First-principles data

tetragonal Np₂Rh₂In (space group P4/mbm) by DFT (r2SCAN) => V/N 21 Å^3/atom
SrPbH6 (space group R-3) by MS2 => V/N 12 Å^3/atom
monoclinic PdCuIn₂Sn₄ (space group P2/m) by PET-OMat-S (machine-learned potential) => V/N 25 Å^3/atom
BaSiF6 (space group R-3m) by hybrid DFT (HSE06) => V/N 13 Å^3/atom [expt.: volume 13.08 Å³/atom (diffraction)]
cubic Rb₂KCoH₆ (space group Fm3̄m) by hybrid DFT (HSE06) => V/N 15 Å^3/atom
orthorhombic Al₅AsSe₄ (space group Immm) by DFT (LDA) => V/N 19 Å^3/atom
Sc2TiO5 (space group Cmcm) by DFT (r2SCAN) => V/N 13 Å^3/atom
PoHgSe2 (space group C2/m) by PET-MAD-S 1.6+D3(BJ) (machine-learned potential) => V/N 29 Å^3/atom
SrPd2Bi (space group Pna21) by PET-OMAD-S (machine-learned potential) => V/N 23 Å^3/atom
monoclinic PtPdV₆Si₃Ge (space group Pm) by PET-OMat-S (machine-learned potential) => V/N 14 Å^3/atom
Ir2SbAsS2 (space group P21) by PET-OMat-S (machine-learned potential) => V/N 18 Å^3/atom
monoclinic Sr₂NbN₃ (space group C2/c) by DFT-PBEsol => V/N 17 Å^3/atom
Pb4STe3 (space group P4/mmm) by DFT-PBEsol => V/N 32 Å^3/atom
orthorhombic Ta₃Ir₅ (space group Pbam) by DFT (r2SCAN) => V/N 15 Å^3/atom
triclinic MgGa₂Se₂Te₂ (space group P1) by MACE-MPA-0 (machine-learned potential) => V/N 30 Å^3/atom
monoclinic Ag₂CuAu₃I₈ (space group C2) by DFT-PBEsol => V/N 32 Å^3/atom
trigonal NbWMn₄ (space group P3̄m1) by DFT-PBEsol => V/N 12 Å^3/atom
trigonal ZnGeCS (space group P3m1) by DFT (LDA) => V/N 15 Å^3/atom
monoclinic IrPt₄NiSi₄ (space group Pm) by DFT (r2SCAN) => V/N 14 Å^3/atom
orthorhombic BaPd₂Cd (space group Pmmn) by PET-OMat-S (machine-learned potential) => V/N 26 Å^3/atom
orthorhombic ZrCr₅MoP₄ (space group Amm2) by DFT-PBEsol => V/N 13 Å^3/atom
monoclinic Mn₂Fe₃ (space group C2/m) by DFT-PBEsol => V/N 10 Å^3/atom
KAgC2 (space group P4/mmm) by PET-OMat-S (machine-learned potential) => V/N 25 Å^3/atom
ThCr2Si2-type BaRu₂As₂ by DFT-PBEsol => V/N 21 Å^3/atom
hexagonal Sc₂Fe₃Cu (space group P6₃/mmc) by MACE-MPA-0 (machine-learned potential) => V/N 15 Å^3/atom
monoclinic SrS₆ (space group C2/c) by OFR2 => V/N 25 Å^3/atom
PdTl2Br2Cl4 (space group I4/mmm) by DFT-PBEsol => V/N 26 Å^3/atom
monoclinic Mg₂Ga₂Al₃ (space group C2/m) by PET-MAD-S 1.6 (machine-learned potential) => V/N 18 Å^3/atom
rhombohedral Ta₃C₂ (space group R3̄c) by PET-OMAD-S (machine-learned potential) => V/N 13 Å^3/atom
orthorhombic Nb₃As₂P (space group Imm2) by DFT-PBEsol => V/N 17 Å^3/atom
orthorhombic MgIn₂CuAl₃Ge₂ (space group Amm2) by PET-OMat-S (machine-learned potential) => V/N 19 Å^3/atom
NiAuSn3 (space group P21/c) by r2SCAN+rVV10 => V/N 20 Å^3/atom